We ran PET-MAD-S 1.6 (machine-learned potential) on stannite Ag₂ZnGeS₄ and found that its V/N is 21.4 Å³/atom.
Experimentally, BP (F-43m) has a volume of 11.77 Å³/atom (diffraction). When wurtzite BP (No. 186) is calculated with HISS, the V/N is 11.5 Å³/atom.
As measured, Lu2AlSi2 (Immm) has a volume of 19.07 Å³/atom (diffraction). We ran HSEsol on Lu₂AlSi₂ (No. 71) and found that its V/N is 18.7 Å³/atom.
In the lab, PbSe (Fm-3m) shows a volume of 28.71 Å³/atom (diffraction). When rock-salt PbSe (No. 225) is calculated with GFN1-xTB (tight binding), the V/N is 26.0 Å³/atom.